Calculated properties

When NdPO4 in P21/c, no. 14 is calculated with BEEF-vdW, the isotropic shear modulus is 54.6 GPa, the isotropic Young's modulus is 140 GPa, the isotropic Poisson's ratio is 0.284, the elastic constant C11 is 235 GPa, the elastic constant C12 is 65.3 GPa and the elastic constant C13 is 69.0 GPa. As measured, NdPO4 (P21/c) has a shear modulus of 61 GPa (polycrystal) and a Young's modulus of 157 GPa (polycrystal).
When PtPb in P63/mmc, no. 194 is calculated with revTPSS, the volume is 21.9 Å³ per atom. In experiments on it, the volume is 21.49 Å³/atom (diffraction).
We ran PBE0 on YAg2 in I4/mmm, no. 139 and found that its formation energy is -0.33 eV per atom. In the lab, it shows a formation enthalpy of -79.8 kJ/mol (high-temperature direct synthesis calorimetry).
When CoF2 in P42/mnm is calculated with r2SCAN+D4, the isotropic shear modulus is 34.6 GPa, the isotropic Young's modulus is 94.8 GPa, the isotropic Poisson's ratio is 0.369, the elastic constant C11 is 132 GPa, the elastic constant C12 is 115 GPa and the elastic constant C13 is 98.9 GPa. As measured, CoF2 (P42/mnm) has a shear modulus of 39.22 GPa (rutile, 298 K, Hill average from single-crystal elastic constants, resonance) and a Poisson's ratio of 0.347 (rutile, 298 K, Hill average from single-crystal elastic constants, ultrasonic pulse).
We ran r2SCAN0 on BaY2ZnO5 in Pnma, no. 62 and found that its volume is 13.7 Å³ per atom. When it is measured, the volume is 13.81 Å³/atom (diffraction).
When alpha-Al2O3 in R-3c, no. 167 is calculated with r2SCAN0, the bulk modulus is 273 GPa. Experimentally, it has a bulk modulus of 251 GPa (trigonal, polycrystal, 293 K).
When defect chalcopyrite HgGa2Se4 is calculated with r2SCAN+D3, the formation energy is -0.60 eV per atom.
We ran MS2 on NbBr5 in P-1, no. 2 and found that its volume is 34.8 Å³ per atom. In experiments on NbBr5 (P-1), the volume is 30.28 Å³/atom (215 K, diffraction).
We ran LAK on Ca3Al2Si3O12 in Ia-3d and found that its longitudinal speed of sound is 9.50 km/s, its transverse speed of sound is 5.58 km/s and its Debye temperature is 841 K. In experiments on Ca3Al2Si3O12 (Ia-3d), the longitudinal speed of sound is 9.331 km/s (295 K, Voigt-Reuss-Hill average of measured elastic constants), the transverse speed of sound is 5.5 km/s (from the shear modulus) and the Debye temperature is 816 K (single crystal, from elastic constants, mean sound speed from measured single-crystal elastic constants).
When ZnCr2O4 in Fd-3m is calculated with r2SCAN, the spin moment of Cr is 2.40 μB.
We ran revTPSS on Magnéli phase V5O9 in P-1 and found that its formation energy is -2.37 eV per atom. Experiment gives it a formation enthalpy of -2.5025 eV/atom (298 K).
When Ba3Dy2P4S16 in Pbcn is calculated with rev-vdW-DF2, the volume is 24.5 Å³ per atom. In experiments on it, the volume is 24.72 Å³/atom (293 K, diffraction).